Within r2SCAN, ordered Na0.5Li0.5F [P-3m1] is found to have a volume of 10.0 Å³ per atom.
Within r2SCAN, CsPbTaO4 [Cm] is found to have a volume of 18.1 Å³ per atom.
LiRhSe2 [R3m] was studied in r2SCAN, where its volume equals 19.8 Å³ per atom.
LaMnIn [Imma] was studied in r2SCAN, where its volume equals 25.1 Å³ per atom.
Within r²SCAN+rVV10, CsTl4I5 [P4/m] is found to have a volume of 38.5 Å³ per atom.
KSrBi [F-43m] was studied in PBE, where its volume equals 45.7 Å³ per atom.
Within PBE, CaY2Se4 [I-42d] is found to have a volume of 24.1 Å³ per atom.
TlLuF4 [Pmc2_1] was studied in optB86b-vdW, where its volume equals 15.6 Å³ per atom.
Tl2Pb7S10 [R3m] was studied in r2SCAN, where its volume equals 27.4 Å³ per atom.
In experiments on FeHO2 (Cmc21), the volume is 9.32 Å³/atom (diffraction). Within r²SCAN+U+rVV10, Fe2O3·H2O [P2/c] is found to have a volume of 8.9 Å³ per atom.
Within r2SCAN, Li5CrCl8 [Cmmm] is found to have a volume of 19.0 Å³ per atom.
MnPdF6 [P-31c] was studied in r²SCAN+U, where its volume equals 12.6 Å³ per atom.